Computed values

crystal  space group  case  theory  remark  result  experimental value
barium zirconium oxide  R-3c, No. 167  native Zr interstitial  r2SCAN with HSE06 band edges  -  (+/0) thermodynamic transition level below the conduction band edge 0.65 eV  -
aluminium nitride  P42/mnm, No. 136  Ti dopant on an Al site, in the growth that favours it most  r2SCAN with HSE06 band edges  -  formation energy with the Fermi level at midgap 0.91 eV  -
BaGeSi3O9  P-6c2, No. 188  La dopant on a Ba site, in the growth that favours it most  r2SCAN with HSE06 band edges  further charges may be stable  formation energy in the +1 charge state with the Fermi level at the valence band maximum -2.30 eV; formation energy in the 0 charge state with the Fermi level at the valence band maximum 2.69 eV; formation energy in the -1 charge state with the Fermi level at the valence band maximum 7.58 eV  -
Y2RhIrSi2  Pmc21  -  r2SCAN meta-GGA  -  principal EFG component Vzz at the Ir site 14.0 ×10²¹ V/m²; asymmetry parameter of the electric field gradient at Ir 0.67; Ir NQCC (absolute value) 275 MHz; Ir NQR frequency ν_NQR (highest line) 148 MHz  -
Ba8AgAu2  C2/m, No. 12  -  r2SCAN meta-GGA  -  principal EFG component Vzz at the Ag site -3.92 ×10²¹ V/m²; principal EFG component Vzz at the Au site 7.24 ×10²¹ V/m²; asymmetry parameter of the electric field gradient at Au 0.06; Au NQCC (absolute value) 95.8 MHz; Au NQR frequency ν_NQR (highest line) 47.9 MHz  -
LiVO2(TeO3)  P212121  V on Te's site  r2SCAN with HSE06 band edges  -  ZPL energy for hole capture by the 0 charge state 2.57 eV; Franck–Condon shift for hole capture at charge 0 0.76 eV; mean energy of the phonons coupled to hole capture by a centre of charge 0 75 meV; peak photon energy emitted if hole capture by the 0 charge state is radiative 1.81 eV; free-to-bound emission linewidth at room temperature (hole capture in charge state 0) 0.59 eV  -
P-62m TaN(11-20) on Fm-3m SnTe(100)  -  -  r2SCAN+rVV10  -  interfacial dipole energy 0.62 eV  -
Ba5SrTe6  C2/m, No. 12  -  HSE06+SOC  -  intrinsic electrical conductivity in the most conductive direction divided by the relaxation time at 900 K 3.2e-05 ×10¹⁸ per Ω m s; undoped conductivity-to-relaxation-time ratio in the second most conductive principal direction at 900 K 3.2e-05 ×10¹⁸ per Ω m s; relaxation-time-normalized conductivity at 900 K (undoped, third-highest principal value) 3.1e-05 ×10¹⁸ per Ω m s  -
MoCrNiIr  Pmmm, No. 47  -  r2SCAN+SOC  -  orbital moment per Ir atom (M ∥ a) 0.001 μB  -
Ca4MgIr  C2/c, No. 15  -  r2SCAN meta-GGA  -  principal EFG component Vzz at the Ir site -32.9 ×10²¹ V/m²; asymmetry parameter of the electric field gradient at Ir 0.25  -
ilmenite magnesium metastannate  -  Mn dopant on a Sn site, in the growth that favours it most  r2SCAN with HSE06 band edges  -  formation energy with the Fermi level at midgap 0.53 eV  -
K2NpI2Cl4  C2/m, No. 12  -  r2SCAN+rVV10  -  effective mass of electrons at an angle of 23° to the normal of the ab plane 13 mₑ; electron effective mass me* along the b direction 36 mₑ  -
BaMgBiF  P4/nmm, No. 129  antisite Mg on the Ba sublattice, in the growth that favours it most  r2SCAN+rVV10 with HSE06 band edges  -  formation energy in the 0 charge state with the Fermi level at the valence band maximum 1.33 eV  -
NaYbS2  R-3m, No. 166  on the r2SCAN structure  r2SCAN+U, with Yb³⁺ and U = 5 eV  -  calculated energy gap 1.1 eV  band gap 2.7 eV (optical absorption)
CaTiSb  P4/nmm, No. 129  -  r2SCAN+SOC  -  Ti orbital moment for magnetization along the c axis -0.016 μB  -
Li4NbO4  I4/m, No. 87  -  r2SCAN meta-GGA  -  luminous transmittance T_lum for a 10 nm thin film 84 %  -
Co2PdNb4Se12  C2/m  -  r2SCAN+SOC  The undoped crystal's own electrons and holes change the coefficient by 10 μV/K or more up to 10²⁰ per cm³ at 300 K, up to 10²¹ at 600 K and up to 10²¹ at 900 K, and the second set's often at heavier doping and lower temperature too. Those values, of which some even have their sign reversed, hang on the overlap, and on giving electrons and holes the same relaxation time. r2SCAN can close a real gap  S (undoped, τ ∝ 1/DOS, 300 K) -48 μV/K; S (undoped, τ ∝ 1/DOS, 600 K) -65 μV/K  -
In8Ga  I4/mmm, No. 139  -  r2SCAN meta-GGA  -  energy above the convex hull 47 meV/atom  -
La2Mg4CoIr  Amm2, No. 38  Mössbauer hyperfine parameters of 193Ir  r2SCAN meta-GGA  -  ΔEQ(Ir) 5.17 mm/s; principal EFG component Vzz at the Ir site 29.4 ×10²¹ V/m²; asymmetry parameter of the electric field gradient at Ir 0.95  -
Cr3RuRh2  P4/mmm, No. 123  -  r2SCAN meta-GGA  -  universal anisotropy index A^U 2.2  -
Sc8Au2C3N3  P-3m1  197Au Mössbauer spectrum  r2SCAN meta-GGA  -  ΔEQ(Au) 1.81 mm/s; principal EFG component Vzz at the Au site 17.0 ×10²¹ V/m²; asymmetry parameter of the electric field gradient at Au 0.00  -
Cr2Ru3Ir3  Pm, No. 6  -  r2SCAN+SOC  -  magnetocrystalline anisotropy constant 0.53 MJ/m³; MAE 0.18 meV per magnetic atom  -
marcasite-type iron diselenide  -  S dopant on a Se site  HSE06 hybrid DFT  -  (+/0) thermodynamic transition level above the valence band edge 0.28 eV; (+/0) thermodynamic transition level below the conduction band edge 1.31 eV  -
Pd14PtZn  P4/mmm, No. 123  -  r2SCAN+SOC  -  orbital moment μL of Pt with magnetisation parallel to [110] 0.193 μB  -
Li3NbO4  I-43m  W on Nb's site  r2SCAN with HSE06 band edges  -  (+/0) thermodynamic transition level above the valence band edge 4.54 eV; (+/0) thermodynamic transition level below the conduction band edge 0.97 eV; (0/-) thermodynamic transition level above the valence band edge 4.93 eV; (0/-) thermodynamic transition level below the conduction band edge 0.59 eV  -
Cs2PtC2  P-3m1, No. 164  -  r2SCAN shifted to the HSE06 gap  -  n(589 nm) 3.72  -
AuCr(SO4)2  C2/m, No. 12  -  r2SCAN+U  -  principal EFG component Vzz at the Au site -24.0 ×10²¹ V/m²; asymmetry parameter of the electric field gradient at Au 0.11; Au NQCC (absolute value) 317 MHz; Au NQR frequency ν_NQR (highest line) 159 MHz  -
AuGaSe2  C2  197Au Mössbauer spectrum  r2SCAN+rVV10  -  ΔEQ(Au) -4.46 mm/s; principal EFG component Vzz at the Au site -39.8 ×10²¹ V/m²; asymmetry parameter of the electric field gradient at Au 0.60  -
CoNi4Ir2  C2/m, No. 12  -  r2SCAN meta-GGA  -  asymmetry parameter of the electric field gradient at Co 0.06; principal EFG component Vzz at the Ir site 2.33 ×10²¹ V/m²; asymmetry parameter of the electric field gradient at Ir 0.69  -
Be4Si2O7(OH)2  Cmc21, No. 36  -  r2SCAN meta-GGA  signs depend on the cell's orientation  electro-optical coefficient r42 0.21 pm/V  -
Ca5TeSe4  I4/m, No. 87  -  r2SCAN+rVV10 and r2SCAN  -  hole polaron effective mass 0.94 mₑ  -
ZnBe3O4  I-42m  -  r2SCAN meta-GGA  signs depend on the cell's orientation  SHG tensor component d14 0.14 pm/V  -